First-principles data

Formula; Symmetry; System; Method; Atomic volume [Å^3/atom]; experimental value
SrMg2N2 (strontium magnesium nitride); P-3m1; -; mBEEF; 14; -
B2NAs; P-4m2; -1.6% uniaxial strain along [001]; hybrid DFT (HSE06); 9; -
TiTa2Ru intermetallic; F-43m; under 9 GPa; MS2; 15; -
NaHS; I4/m; -; r2SCAN-L; 17; -
SrLaGe4 (strontium lanthanum germanide); I-4m2; -; DFT (r2SCAN); 25; -
InAl4N2P3; R3m; (10-10) biaxial strain, ε = +1%; HISS+SOC; 17; -
ilmenite-type CaSnO3; -; -; DFT-PBEsol; 13; volume 13.29 Å³/atom (diffraction)
Mg2PtSn intermetallic; P63/mmc; -; r2SCAN-L; 20; -
C6H4ClNO2; P1; under 1 GPa; r2SCAN+D3(BJ); 10; C6H4ClNO2 (P1) at ambient pressure: volume 11.08 Å³/atom (90 K, diffraction)
VNiSi (vanadium nickel silicide); P63/mmc; -; hybrid DFT (HSE06); 12; -
Sr2BiSbO6; R-3; -; DFT (r2SCAN); 15; -
ordered Ga0.25Al0.5In0.25P0.25As0.75; Pm; -; SevenNet-l3i5+D3(BJ) (machine-learned potential); 23; -
δ-Pd2Al3; -; (11-20) biaxial strain, ε = +2%; DFT-PBEsol; 16; -
Cd3ZnO4; P-43m; -; HISS; 15; -
WPd2 intermetallic; Immm; (001) biaxial strain, ε = +3%; EAM (force field); 17; -
ordered Mg0.5Zn0.5O; Cmmm; (001) biaxial strain, ε = -0.5%; rigid-ion Morse (force field); 12; -
SrCaZnTe3 (strontium calcium zinc telluride); Cmcm; -; PET-OMAD-S (machine-learned potential); 30; -
Z-phase TaCrN; -; (001) biaxial strain, ε = -0.75%; MACE-MPA-0 (machine-learned potential); 11; -
Ba2SrAl2O6 (barium strontium aluminum oxide); C2/m; -; SevenNet-0 (machine-learned potential); 18; -
wurtzite CdSe; P63mc; -; vdW-DF; 31; volume 28.05 Å³/atom (diffraction)
Ag2ZnPbSe4 (silver zinc lead selenide); I-42m; under 3 GPa; optB88-vdW; 27; -
Cu2GeTe3; Imm2; -; r2SCAN+SOC; 27; -
ordered Ga0.2Al0.8P; I-4; (110) biaxial strain, ε = -0.5%; GFN1-xTB (tight binding); 21; -
delafossite AgAlO2; R-3m; -; CHGNet 0.3.0 (machine-learned potential); 11; AgAlO2 (P63/mmc): volume 11.09 Å³/atom (diffraction)